Computed values

1. monoclinic SiPOF5 (space group P2_1/m): HSE theoretical band-gap energy 7.51 eV
2. La2MoO6 (space group I41/acd): HSE theoretical band-gap energy 4.00 eV; vs experimental value: optical gap 3.65 eV (at an unstated temperature, by reflection spectroscopy, on a powder)
3. ZrCuSiAs-type LaZnAsO (space group P4/nmm): HSE theoretical band-gap energy 1.35 eV; vs experimental value: band gap 1.5 eV (tetragonal ZrCuSiAs-type, quoted from earlier work)
4. monoclinic Al4GeO8 (space group P2_1): HSE theoretical band-gap energy 5.05 eV
5. wurtzite BN: r²SCAN theoretical band-gap energy 5.75 eV; vs experimental value: BN (hexagonal, P63/mmc): band gap 6.4 eV (approximate)
6. Cs2HgCd4SnSe8 (space group C2/c): r2SCAN+rVV10 theoretical band-gap energy 1.40 eV
7. monoclinic ScZr4AlSi2N (space group C2/m): GGA-PBEsol theoretical band-gap energy 0.00 eV
8. olivine-type Mn2SiS4: r²SCAN theoretical band-gap energy 1.43 eV
9. tetragonal HgGa2SiAs4 (space group I-4): HSE theoretical band-gap energy 0.60 eV
10. GeNbCl6F2 (space group C2/m): HSE theoretical band-gap energy 3.08 eV
11. trigonal Ge3SeS2 (space group P3m1): HSE theoretical band-gap energy 0.56 eV
12. WB2S4 (space group P3): HSE theoretical band-gap energy 2.21 eV